Calculated properties

rutile SnO2, +0.8% [110] uniaxial strain | PET-OMat-S (machine-learned potential) (remark: without LO-TO splitting) | highest phonon wavenumber at q = 0 (without LO–TO splitting) 697 1/cm; vs experimental value: unstrained SnO2 (P42/mnm): highest zone-centre phonon 781 cm⁻¹ (Raman)
BaHBr2 (space group P2/m) | DFT (r2SCAN) | low-frequency dielectric constant 8.1